Simulation summary

compound & symmetry & system & theory & remark & result & lab value \\
\hline
hexagonal SiO$_{2}$ & P6$_{3}$22 & - & AM05 & - & calculated E$_{g}$ (direct) 5.732 eV & SiO2 (P42/mnm): optical gap 8.75 eV (single crystal, 290 K, optical absorption threshold) \\
hexagonal MgAgBi & P6$_{3}$mc & - & DFT-HSE06 & - & c$_{33}$ 82.58 GPa; c$_{44}$ 9.10 GPa; Hill-averaged Poisson ratio 0.415; isotropic aggregate V$_{P}$ 2.949 km/s; polycrystalline shear wave velocity 1.126 km/s; elastic-constant Debye temperature T$_{D}$ 130.8 K & - \\
tetragonal Cu$_{2}$CdTiS$_{4}$ & I-42m & uniaxial strain ∥ [100]: -1% & DFT-r2SCAN & doubtful & low-frequency dielectric constant 13 & - \\
tetragonal Sc$_{4}$TiC$_{4}$ & I4/m & - & PBEsol+DMFT & - & maximum PM-phase persistent d-shell moment 0.209 Bohr magnetons; maximum instantaneous local moment of a d shell 1.456 Bohr magnetons; effective mass enhancement 1.085 & - \\